Computed values

According to r2SCAN+rVV10 shifted to the HSE06 gap, C20H24Cl4N6Zn2 (space group P-1) has a direct absorption edge (α = 1 μm⁻¹) of 3.80 eV, a calculated blueshift of the absorption onset from the bandgap of 0.03 eV, a direct absorption edge (α = 10 μm⁻¹) of 3.87 eV, a 589 nm absorption coefficient due to k-conserving transitions of 0.00 per μm and an ideal PCE at 0.5 μm absorber thickness (direct transitions only) of 0.3 %.
According to r2SCAN meta-GGA, CaAg8Al4 (space group I4/mmm) has a CIELAB lightness of 85, a CIE a* of 2, a CIELAB b* (+ yellow, − blue) of 1 and a CIELAB chroma C* of 3.
At the r2SCAN+rVV10 level, AgCuAl2Te4 (space group I-4) shows an Ag 4d orbital occupancy per atom of 9.9, a centre of gravity of the occupied Ag 4d states with respect to the top of the valence band of -3.97 eV, a Cu 3d orbital occupancy per atom of 9.9, a centre of gravity of the occupied Cu 3d states with respect to the top of the valence band of -1.88 eV, an Al 3p orbital occupancy per atom of 1.8 and a Te 5s orbital occupancy per atom of 1.7.
At the r2SCAN meta-GGA level, Mg3VIr4 (space group P4/mmm) shows a N_3d(EF) of V in states/(eV·V atom) of 1.50 and a N_5d(EF) of Ir in states/(eV·Ir atom) of 0.49.
According to r2SCAN meta-GGA, CaCd2 (space group P63/mmc) has a DOS at EF of 0.42 per eV per atom.
According to r2SCAN+rVV10, CsPrCdSe3 (space group Cmcm) has a volume per atom of 32.8 A^3/atom. In experiments on it, the volume is 32.43 Å³/atom (153 K, diffraction).
At the r2SCAN+U level, Ra3MnSn2O9 (space group P-3m1) shows a Mn 3d orbital occupancy per atom of 4.8, a centre of gravity of the occupied Mn 3d states with respect to the top of the valence band of -3.78 eV, a Sn 5s orbital occupancy per atom of 0.6, a centre of gravity of the occupied Sn 5s states with respect to the top of the valence band of -6.72 eV, a Sn 5p orbital occupancy per atom of 0.9 and a centre of gravity of the occupied Sn 5p states with respect to the top of the valence band of -4.11 eV.
At the r2SCAN meta-GGA level, Bi4Ta2O11 (space group P-1) shows an electron effective mass m* of 2.60 m_0.
At the r2SCAN meta-GGA level, NiRuCuSi (space group F-43m) shows a volume per atom of 11.7 A^3/atom.
According to r2SCAN meta-GGA, Mg2Au3Zn (space group P4/mmm) has a volume per atom of 16.8 A^3/atom.
At the r2SCAN meta-GGA level, ordered ZnGa2.25Al2.75 (space group Cmmm) shows an imaginary part of the interband dielectric function at 0.5 eV of 312, an imaginary part of the interband dielectric function at 0.75 eV of 165, an imaginary part of the interband dielectric function at 1 eV of 93, an imaginary part of the interband dielectric function at 1.25 eV of 61, an imaginary part of the interband dielectric function at 1.5 eV of 39 and an imaginary part of the interband dielectric function at 2 eV of 28.
At the r2SCAN meta-GGA level, Ba2LaTeO6 (space group I4/m) shows a net magnetic moment μ of 0.05 μB per atom.